strontium digallide (space group P6/mmm) by r2SCAN → atomic volume 25.7 Å^3/atom
AuSnTeSe (space group R3m) by PET-OMat-S (machine-learned potential) → atomic volume 25.7 Å^3/atom
SnGe5 (space group Imm2), +2.4% biaxial strain in the (100) plane by GFN1-xTB (tight binding) → E(ε) − E(0) 11.11 meV per atom, mean in-plane stress (negative in compression) 2.814 GPa
Lu3Co6Si2 (space group Im-3m) by PBE → magnetic moment per atom 0.38 μB/atom
Cd3In2SiO8 (space group Cm), -1% biaxial strain in the (100) plane by r2SCAN → calculated minimum direct energy gap 1.161 eV
SbInSe2Te, 2D slab by HSE06 → calculated energy gap 1.10 eV
PbSnSe3, 2D slab, +2.4% uniaxial strain in its plane, at right angles to a shortest lattice vector, other dimensions held by LDA (VWN) → density of states within about 0.2 eV of the Fermi energy 0.383 states/eV per atom
Ti6GaBSb (space group P-6) by SevenNet-0 (machine-learned potential) → second-order elastic constant C44 54.30 GPa, Poisson's ratio (Voigt–Reuss–Hill average) 0.358, vL (polycrystal) 5.847 km s⁻¹, isotropic aggregate VS 2.747 km s⁻¹, Debye temperature derived from elastic moduli 364.7 K
Pd2Ge (space group P6_3/mmc), on the lattice of Co2Ge by PBE → density of states within about 0.2 eV of the Fermi energy 0.339 states/eV per atom
rock-salt TiC (space group Fm-3m) by LAK → Poisson's ratio (Voigt–Reuss–Hill average) 0.201, vL (polycrystal) 10.46 km s⁻¹, isotropic aggregate VS 6.398 km s⁻¹, Debye temperature derived from elastic moduli 965.0 K; vs expt.: Poisson's ratio 0.19 (bulk value), longitudinal speed of sound 10.09 km/s (ceramic, 96% dense, pulse-echo ultrasonic), transverse speed of sound 6.1 km/s (ceramic, 96% dense, pulse-echo ultrasonic), Debye temperature 935 K (300 K)
Mg2HgZnO4 (space group P4/mmm), +1.5% biaxial strain in the (100) plane by r2SCAN → lattice parameter c 4.533 Å, calculated density 6.932 g/cm3, average nearest-neighbor distance ⟨dNN⟩ 2.200 Å, shortest Mg–X distance (X in the first shell) 2.200 Å, longest Mg bond length in the first coordination shell 2.274 Å, perpendicular strain ε⊥ along the (100) normal -1.810 %
titanium nitride, -2% uniaxial strain along [001] by SevenNet-l3i5 (machine-learned potential) (remark: without LO-TO splitting) → highest optical phonon frequency at Γ 551 1/cm
TlGaSeTe (space group P4/mbm) by PBEsol → reciprocal of the direction-averaged inverse hole effective mass 0.435 m_e, relative energy vs. Fmmm ordering -4.371 meV per atom
CoCu (space group P3m1), +1.5% biaxial strain in the (0001) plane, other dimensions held by MACE-MPA-0 (machine-learned potential) → E(ε) − E(0) 6.269 meV per atom, mean in-plane stress (negative in compression) 5.605 GPa
Sc2InGaSe6 (space group R3), -1% biaxial strain in the (0001) plane by PBEsol → perpendicular strain ε⊥ along the (0001) normal 1.049 %
Al2TeSe (space group R3m) by GW (G0W0 from PBE) → calculated minimum direct energy gap 2.246 eV
HfAuGa (space group P-6m2) by PET-OMAD-S (machine-learned potential) → E_f -0.57 eV/atom
Mn2CoSn3O9 (space group C2/c) by r2SCAN → max. atomic spin moment ms 4.510 Bohr magnetons
Na2WTlF6 (space group Fm-3m) by rev-vdW-DF2 → atomic volume 20.7 Å^3/atom
AgCuO (space group Cmcm), +3% biaxial strain in the (100) plane by PBEsol → longest O bond length in the first coordination shell 1.828 Å, perpendicular strain ε⊥ along the (100) normal -2.424 %
Hg2SnF6 (space group P-31m) by PBE (remark: doubtful) → min. optical phonon freq. at Γ (imag. as negative) -82.25 1/cm
VW (space group Pm-3m) by PW91 → density of states within about 0.2 eV of the Fermi energy 0.784 states/eV per atom, mean carrier speed at the Fermi energy 5.835 10⁵ m/s
ScMn6GaGe5 (space group P-6m2) by PBE → magnetic moment per atom 0.86 μB/atom
PtPd3Si4 (space group Pm) by r2SCAN → density of states within about 0.2 eV of the Fermi energy 0.232 states/eV per atom
W2MoO9 (space group Cmmm) by TPSS (remark: doubtful: it includes the strain energy of another functional's geometry) → E_f -1.96 eV/atom
BiSb3Se6, 2D slab, +2.25% biaxial strain in its plane by PBEsol → average nearest-neighbor distance ⟨dNN⟩ 2.810 Å, geometric thickness (center to center of the outermost atoms) 6.742 Å, shortest Sb–X distance (X in the first shell) 2.716 Å, longest Sb bond length in the first coordination shell 3.087 Å
Pt2MnGa (space group Fm-3m) by PBE → density of states within about 0.2 eV of the Fermi energy 0.517 states/eV per atom, mean carrier speed at the Fermi energy 6.274 10⁵ m/s, DOS spin polarization near EF -17.23 %, max. atomic spin moment ms 3.751 Bohr magnetons
zinc-blende GaN (space group F-43m) by PW91 → atomic volume 12.1 Å^3/atom; vs expt.: GaN (P63mc): volume 11.52 Å³/atom (diffraction)
Ir4SiGe (space group P-6m2) by RPBE → density of states within about 0.2 eV of the Fermi energy 0.517 states/eV per atom
PdPt2Si3 (space group P4mm) by PBE → density of states within about 0.4 eV of the Fermi energy 0.183 states/eV per atom
defect chalcopyrite zinc indium selenide by PBEsol → calculated minimum direct energy gap 0.927 eV; vs expt.: smallest direct gap 1.82 eV (thiogallate, 300 K, optical)
NaBeSb (space group P6_3/mmc), -2.4% biaxial strain in the (0001) plane, other dimensions held by HSE06@PBE → calculated minimum direct energy gap 2.132 eV